PtFeNi₆ (space group #225) / PBEsol / volume: 11.2 Å³ per atom
rock-salt HfN (space group Fm-3m), -2.4% biaxial strain in the (001) plane / revPBE / volume: 11.5 Å³ per atom [lab value: unstrained HfN (Fm-3m): volume = 11.53 Å³/atom (diffraction)]
Ga₃In₂Sb₅ (space group #160) / PET-OMAD-S (machine-learned potential) / bulk modulus: 45 GPa
anatase TiO2 (space group I41/amd) / PBE0+D3(BJ)-ATM / theoretical smallest direct gap: 4.740 eV [lab value: smallest direct gap = 3.98 eV (anatase, experiment quoted from earlier work)]
zinc metasilicate (ZnSiO₃) (space group #72), under biaxial strain of +3% in the (001) plane / PBE / theoretical band gap: 3.52 eV
TaHfN₂ (space group #44) / PBE / energy of formation: -1.23 eV per atom
V₆Cu₂CO (space group #123), under biaxial strain of +3% in the (001) plane / PBE / density of states within about 0.2 eV of the Fermi level: 1.084 states/eV per atom / mean in-plane stress, positive in tension: 9.273 GPa
Co2CuAl (space group P-6m2) / MACE-MPA-0 (machine-learned potential) / shear modulus (Hill average): 63.77 GPa / Young's modulus (Hill average): 166.9 GPa / elastic constant C11: 224.1 GPa / elastic constant C12: 121.3 GPa / elastic constant C13: 83.13 GPa / elastic constant C33: 288.4 GPa
TiSiO4 (space group P2), +1.5% uniaxial strain along [001] / rigid-ion Morse (force field) / lowest optical phonon at the zone centre (negative if imaginary): 32.94 cm⁻¹
WMo3Se8 (space group Pmm2) / rev-vdW-DF2 / volume: 20.6 Å³ per atom
CrAlB₃ (space group #8), under biaxial strain of -1% in the (001) plane / PBE / volume: 9.0 Å³ per atom
LaMn2Li3 (space group P6/mmm), +2.4% uniaxial strain along [1-100] / PW91 / density of states within about 0.4 eV of the Fermi level: 0.769 states/eV per atom / largest spin moment on one atom: 3.543 μB